Crystal & Space group & Case & Theory & Remark & Highest-frequency Γ mode without LO–TO splitting [1/cm] & expt. \\
\hline
Nb8Tl & Fmmm, #69 & lattice parameters set to Nb8Al values & SevenNet-l3i5 (machine-learned potential) & without LO-TO splitting & 196 & - \\
SrCaAu2 & Amm2, #38 & - & PBEsol & without LO-TO splitting & 164 & - \\
rhombohedral boron nitride & - & uniaxial strain ε = +2% along [11-20] & rev-vdW-DF2 & without LO-TO splitting & 1321 & unstrained BN (rhombohedral, ABC stacking, R3m): highest zone-centre phonon 1366 cm⁻¹ (powder, Raman spectroscopy) \\
rhombohedral elemental selenium & R-3, #148 & - & LDA & without LO-TO splitting & 195 & Se (trigonal, P3121): highest zone-centre phonon 233 cm⁻¹ (vibrational spectroscopy) \\
PNO2F6 & Cmmm, #65 & 0.5 GPa & HSE06+D3 & without LO-TO splitting & 2606 & - \\
RbCsAg3AuP2 & Cm, #8 & - & r2SCAN & without LO-TO splitting & 416 & - \\
PtCu3 & Pm-3m & +2.4% biaxial strain in the (001) plane, other dimensions held & SevenNet-0 (machine-learned potential) & without LO-TO splitting & 193 & - \\
MgZrN2 & R-3m, #166 & (0001)-plane biaxial strain: -3% & r2SCAN & without LO-TO splitting & 677 & - \\
Ta2PtCu3 & R-3m, #166 & - & r2SCAN & without LO-TO splitting & 347 & - \\
Pb2SSe & I4_1/amd, #141 & 1 GPa & LDA & without LO-TO splitting & 196 & - \\
MgPtPd2 & P4/mmm, #123 & (001)-plane biaxial strain: +1% & PET-OMat-S (machine-learned potential) & without LO-TO splitting & 257 & - \\
MgYInCu & F-43m & - & PET-OMat-S (machine-learned potential) & without LO-TO splitting & 201 & - \\
gallium monoarsenide & P4_2/mnm, #136 & (001)-plane biaxial strain: +1.2% & r2SCAN & without LO-TO splitting & 276 & unstrained GaAs (F-43m): highest zone-centre phonon 267.5 cm⁻¹ (zone-centre TO phonon) \\
WRu2Ni & P4/mmm, #123 & lattice parameters set to NbRu2Ni values & PBEsol & without LO-TO splitting & 220 & - \\
SnGe6Si & I-4, #82 & (001)-plane biaxial strain: +1% & SevenNet-0 (machine-learned potential) & without LO-TO splitting & 296 & - \\
ScIn2AuO6 & P-1, #2 & - & PBEsol & without LO-TO splitting & 644 & - \\
GeSbSe3 & R3m, #160 & lattice parameters set to GeSbTe3 values & rVV10 & without LO-TO splitting & 178 & - \\
Zr4CN & Cmmm, #65 & +2% (010) biaxial strain, out-of-plane dimension fixed & PBEsol & without LO-TO splitting & 574 & - \\
ZrNbAs & I4/mmm & -0.8% biaxial strain in the (001) plane & r2SCAN & without LO-TO splitting & 286 & - \\
rock-salt titanium(IV) carbide & - & uniaxial strain ε = +1% along [110] & LDA & without LO-TO splitting & 557 & - \\
LuInSe2 & R3m, #160 & (0001)-plane biaxial strain: -0.5% & r2SCAN & without LO-TO splitting & 169 & - \\
In4AlPAs4 & Imm2, #44 & - & PET-OMAD-S (machine-learned potential) & without LO-TO splitting & 344 & - \\
Zr2N2Te & P63/mmc & at 10 GPa & PBEsol & without LO-TO splitting & 601 & - \\
TaWS2Se2 & P3m1, #156 & (0001)-plane biaxial strain: +1% & r2SCAN+D3(BJ) & without LO-TO splitting & 405 & - \\